First-principles data

compound  symmetry  case  functional  remark  result  measured
InGa2AlN2As2  Cm, No. 8  -  DFT-LDA  -  density of states within about 0.2 eV of the Fermi level 0.097 states/eV per atom  -
BaSrLaHfO6  Cm, No. 8  -  r²SCAN  -  density of states within about 0.4 eV of the Fermi level 0.928 states/eV per atom; highest zone-centre vibration of the computed cell 689.0 cm⁻¹  -
Ga3AlN4  Cm, No. 8  -  GGA-PBEsol  -  lowest optical phonon at the zone centre (negative if imaginary) 108.8 cm⁻¹  -
Ta3MoV2C6  P4mm, No. 99  -  HSE  -  energy of formation -0.48 eV per atom  -
La4Ag2O  I4/mmm  -  GGA-PBEsol  without LO-TO splitting  top optical phonon 344 cm⁻¹  -
RbO2Cl  Cmcm, No. 63  constrained to the CsO2Cl lattice  HSE  -  calculated smallest direct gap 4.401 eV  -
FrBe2BO3F2  R32, No. 155  -  r²SCAN  -  energy of formation -3.02 eV per atom  -
In4AlN5  R3m, No. 160  uniaxially strained by -4.5% along [1-100]  optPBE-vdW  -  volume 14.8 Å³ per atom  -
GaAl2As3  C2221  -  GGA-PBEsol  doubtful  mean electron mass 0.14 electron masses  -
Hg4STe3  Cm  -  Stillinger-Weber (force field)  -  shear modulus (Hill average) 15.58 GPa; Young's modulus (Hill average) 42.07 GPa; Poisson's ratio (Hill average) 0.350; longitudinal speed of sound in a polycrystal 2.895 km/s; transverse speed of sound in a polycrystal 1.389 km/s; elastic Debye temperature 147.6 K  -
Ba3SrNb2O9  P-3m1, No. 164  under biaxial strain of +2.4% in the (0001) plane  HSE06+BSE  -  binding energy of the lowest direct exciton 0.691 eV; energy of the lowest bright exciton 3.798 eV; refractive index at 589 nm with excitons 2.220  -
TiNiB  Cmcm, No. 63  -  r2SCAN+rVV10  -  density of states within about 0.2 eV of the Fermi level 0.558 states/eV per atom  -
MgBeSe2  Pmc21, No. 26  -  r2SCANh  -  calculated band gap 4.06 eV  -
4H-ZnS  P63mc  at 7.5 GPa  HSE  doubtful: the cell may not be fully relaxed  volume 18.3 Å³ per atom  ZnS (4-layer polytype, P63mc) at ambient pressure: volume = 19.81 Å³/atom (diffraction)
Nb4Ni4SiGe3  I4mm, No. 107  -  r²SCAN  -  lowest optical phonon at the zone centre (negative if imaginary) 108.4 cm⁻¹  -
InGaAs2O8  C2, No. 5  -  r²SCAN  doubtful: the cell and its end members may not have kept one structure  energy of mixing from GaAsO4 and InAsO4 in the C2221 structure 2.984 meV/atom  -